DFT results

Compound  Symmetry  System  Functional  Remark  Result  measured
TiSiC2  P3m1  biaxially strained by -0.75% in the (0001) plane  RPBE  -  calculated E_g (direct) 1.052 eV  -
cubic perovskite RbMgF3  Pm-3m  -  r²SCAN+D4  without LO-TO splitting  maximum zone-center phonon frequency (no LO-TO splitting) 411 cm-1  -
Sn5As3  R3m  -  PET-OMAD-S (machine-learned potential)  -  volume 24.4 A^3/atom  -
SrPbTi2O6  P4/mmm  -  PBEsol  -  heat of formation -2.84 eV per atom  -
IrRu  P4/mmm  -  PBEsol  -  volume 13.7 A^3/atom  -
LiBSe2  R3m  -  PBE  doubtful: the cell is unstable against strain in DFT  C11 18.58 GPa; C12 108.1 GPa; C13 16.68 GPa; C33 85.55 GPa; C44 8.43 GPa  -
NiAs-type MoN  P63/mmc  -  PBEsol  -  volume 9.8 A^3/atom  MoN (P63mc): volume 10.01 Å³/atom (diffraction)
Pb2SbVO6  Pmm2  -0.5% uniaxial strain along [010]  SevenNet-0 (machine-learned potential)  -  volume 13.4 A^3/atom  -
eskolaite (Cr2O3)  -  biaxially strained by -0.5% in the (0001) plane  PBEsol  -  volume 9.3 A^3/atom  unstrained Cr2O3 (R-3c): volume 9.65 Å³/atom (diffraction)
Pt  Fm-3m  -  r2SCAN  -  compression modulus 273 GPa  bulk modulus 278.3 GPa (300 K)
Ag2Pb2Ni3O6  P-31m  -  PBE+U  -  volume 15.5 A^3/atom  -
GeSi5N8  Pm  biaxially strained by -3.6% in the (100) plane  PBE0  -  calculated bandgap 6.40 eV  -